Simulation summary

1. Ag2Al in I4/mmm: HISS wavenumber of the lowest-lying optical phonon at the Brillouin zone centre (negative if imaginary) 123.7 cm^-1
2. MgGeSb2 in I-42d: HISS calculated minimum vertical band gap 1.355 eV
3. Be2Li2PAs in P-6m2: rSCAN volume 15.0 Å3/atom
4. cubic BAs, -1.5% uniaxial strain along [001]: PET-MAD-S 1.6 (machine-learned potential) volume 13.6 Å3/atom [experiment: unstrained BAs (F-43m): volume = 13.63 Å³/atom (diffraction)]
5. Ba2TaSnO6 in P4/mmm, at 16 GPa: HSE03 density of electronic states g(E) within roughly 0.2 eV on either side of the Fermi level 0.265 states/eV per atom
6. D019 GaFe3, +1.6% uniaxial strain along [0001]: PET-OMat-S (machine-learned potential) (remark: without LO-TO splitting) highest phonon wavenumber at q = 0 (without LO–TO splitting) 283 cm^-1
7. PbGe3 in P-4m2: PET-OMat-S (machine-learned potential) heat of formation 0.18 eV atom⁻¹
8. TiCu2Ag2Se4 in I-42m: PBEsol static k value 10.7
9. AlB3SbAs3 in Pm: PET-OMat-S (machine-learned potential) heat of formation 0.10 eV atom⁻¹
10. Al4Se4BrClI2 in P1: SCAN0 calculated minimum vertical band gap 3.834 eV
11. WTiSi2 in Pmn21: TM (remark: doubtful: the average over energy may be far from the value at the Fermi level itself, and can even change the other way) density of electronic states g(E) within roughly 0.2 eV on either side of the Fermi level 0.469 states/eV per atom
12. MgHgS2 in P-4m2, -1% uniaxial strain along [100]: revM06 calculated minimum vertical band gap 3.558 eV, strain energy per atom 0.395 meV per atom, uniaxial normal stress (compression negative) -0.466 GPa